Calculated properties

| crystal | space group | theory | atomic volume [A^3/atom] | measured |
|---|---|---|---|---|
| TlP4F | No. 11 | r²SCAN+rVV10 | 19.8 | - |
| RbDyO2 | No. 166 | DFT (r2SCAN) | 17.1 | volume 16.96 Å³/atom (diffraction) |
| HfZrBe2B2 | Pmmm | DFT (r2SCAN) | 11.5 | - |
| lithium iron(III) pyrophosphate | No. 4 | r²SCAN+U | 11.7 | volume 11.51 Å³/atom (diffraction) |
| Mn3SeS2 | No. 71 | DFT (r2SCAN) | 18.1 | - |
| Ca2Rh2Ge | Fdd2 | DFT (r2SCAN) | 20.9 | - |
| Ca2Eu2Bi2O | No. 139 | r²SCAN+rVV10 | 27.4 | - |
| Ba2LuNbO6 | No. 87 | DFT (r2SCAN) | 14.7 | - |